First-principles data

AgGeSiP3 in Cm, monoclinic was studied in HSE, where its mean atomic volume equals 20.1 A^3/atom.
Within r²SCAN, Rh4Ru3 in I4/mmm, tetragonal is found to have a mean atomic volume of 13.6 A^3/atom.
LiAgAl2Se4 in I-4 was studied in r²SCAN, where its mean atomic volume equals 23.9 A^3/atom.
Experiment gives ZrSrO3 (Pnma) a volume of 13.79 Å³/atom (diffraction). ZrSrO3 in Pnma, orthorhombic was studied in r2SCAN0, where its mean atomic volume equals 13.7 A^3/atom.
Sn16In31WS16 in P2, monoclinic was studied in r2SCAN+rVV10, where its mean atomic volume equals 30.2 A^3/atom.
Sc6SeS5 in C2/m, monoclinic was studied in r²SCAN, where its mean atomic volume equals 18.1 A^3/atom.
Within r²SCAN, BaBF10P in P-62m, hexagonal is found to have a mean atomic volume of 14.8 A^3/atom.
CuPS in Pnma, orthorhombic was studied in r²SCAN, where its mean atomic volume equals 17.3 A^3/atom.
Cd2MgS3 in Cmc21, orthorhombic was studied in HSE, where its mean atomic volume equals 24.5 A^3/atom.
InNi2Zr2 in P4/mbm, tetragonal was studied in r²SCAN, where its mean atomic volume equals 17.1 A^3/atom.
Experiment gives ZnO (P63mc) a volume of 11.80 Å³/atom (diffraction). zincite (ZnO) (spin-restricted) was studied in r²SCAN, where its mean atomic volume equals 11.9 A^3/atom.
W2CuAl5 in P4/mmm was studied in r²SCAN, where its mean atomic volume equals 14.4 A^3/atom.
Within r²SCAN, Rh2Ca3Sb3 in Cmcm, orthorhombic is found to have a mean atomic volume of 23.8 A^3/atom.
Within r²SCAN, ordered Ti5Ge1.5Si1.5 in P-62m, hexagonal is found to have a mean atomic volume of 15.7 A^3/atom.
Ga3IrCa in Pm-3m, cubic was studied in r²SCAN, where its mean atomic volume equals 17.4 A^3/atom.
IrRa2O5 in Pnma, orthorhombic was studied in r2SCAN+rVV10, where its mean atomic volume equals 15.7 A^3/atom.
Within r²SCAN, Pr2GeS in P4/mmm is found to have a mean atomic volume of 26.8 A^3/atom.
Within r²SCAN, ordered Hf0.25Ti0.75 in P63/mmc, hexagonal is found to have a mean atomic volume of 18.6 A^3/atom.
Rb2CsSb2Cl9 in P-3m1, trigonal was studied in r2SCAN+rVV10, where its mean atomic volume equals 31.1 A^3/atom.
Experimentally, Ti2FeO5 (Cmcm) has a volume of 11.62 Å³/atom (diffraction). Within r2SCAN+U, ferropseudobrookite (Ti2FeO5) is found to have a mean atomic volume of 11.6 A^3/atom.
As measured, HgTe (F-43m) has a volume of 33.70 Å³/atom (diffraction). Within r2SCAN+rVV10, NaCl-type HgTe is found to have a mean atomic volume of 27.6 A^3/atom.
Within r²SCAN, Co8ScPr3As8 in P4/mmm, tetragonal is found to have a mean atomic volume of 16.3 A^3/atom.
Within r²SCAN, Sn2GaTa5 in I4/mcm, tetragonal is found to have a mean atomic volume of 18.1 A^3/atom.
Mo32C15F in P2, monoclinic (spin-restricted) was studied in r²SCAN, where its mean atomic volume equals 12.5 A^3/atom.
Within r2SCAN+rVV10, Zn2CdSe2S in Cmc21, orthorhombic is found to have a mean atomic volume of 23.2 A^3/atom.
Within r2SCAN+rVV10, InBiO2 in P63/mmc, hexagonal is found to have a mean atomic volume of 16.6 A^3/atom.
In2CuSe3Br in P1, triclinic was studied in r²SCAN, where its mean atomic volume equals 28.2 A^3/atom.
Measurements on TaAl3 (I4/mmm) find a volume of 15.75 Å³/atom (293 K, diffraction). Within r²SCAN, D022 TaAl3 in I4/mmm is found to have a mean atomic volume of 15.6 A^3/atom.
Within GGA-PBEsol, CoHfGe2 in Pbam, orthorhombic is found to have a mean atomic volume of 14.7 A^3/atom.
Pt2Pd2Fe in I4/mmm, tetragonal was studied in r²SCAN, where its mean atomic volume equals 14.6 A^3/atom.
ordered Mg0.4Cd0.2Zn0.4S in I-4m2, tetragonal was studied in r2SCAN+rVV10, where its mean atomic volume equals 21.6 A^3/atom.
Ta2Zn4O9 in P-3c1, trigonal was studied in r²SCAN, where its mean atomic volume equals 10.9 A^3/atom.